HSE12s run on ordered Hg0.5Zn0.5S0.75Te0.25 [Cm] finished: calculated band gap = 1.1 eV
PBEsol run on Ba2Al3FeO8 [P3] finished: magnetic moment = 0.4 Bohr magnetons per atom
LDA run on Co2Ag3Ni3 [Amm2] (remark: doubtful: it includes the strain energy of another functional's geometry) finished: enthalpy of formation = 0.2 eV per atom
PET-OMat-S (machine-learned potential) run on ordered In0.8Al0.2As [Cm] (remark: without LO-TO splitting) finished: highest Γ-point phonon frequency = 321 1/cm
PBEsol run on Pd2Cu3In2 [C2/m], on the lattice of Pd2Au3In2 finished: ΘD (elastic) = 162.9 K
PBEsol+SOC run on Co3Pt2 [P-3m1], +1.5% biaxial strain in the (0001) plane finished: density of electronic states g(E) within roughly 0.2 eV on either side of the Fermi level = 1.034 states/eV per atom, maximum local spin moment = 1.824 μ_B, maximum magnitude of the site-projected orbital moment = 0.104 μ_B
LDA run on CdPt5Pd2 [I4/mmm] finished: density of electronic states g(E) within roughly 0.2 eV on either side of the Fermi level = 1.204 states/eV per atom
PET-OMat-S (machine-learned potential) run on zinc-blende CdS, +2% uniaxial strain along [110] finished: V/N = 26 Å3/atom [experimental value: unstrained CdS (F-43m): volume = 24.81 Å³/atom (diffraction)]
r2SCAN run on Rh4Ru5 [I4/mmm], on the lattice of Rh4Ni5 finished: density of electronic states g(E) within roughly 0.2 eV on either side of the Fermi level = 0.816 states/eV per atom
rev-vdW-DF2 run on Hf4SnS9Se [P3m1], at 4 GPa finished: V/N = 21 Å3/atom
mBEEF run on Ru5Rh [C2/m] finished: calculated band gap = 0.0 eV
rigid-ion Morse (force field) run on Ca3ZrTi2O9 [P-3m1] (remark: without LO-TO splitting) finished: highest Γ-point phonon frequency = 972 1/cm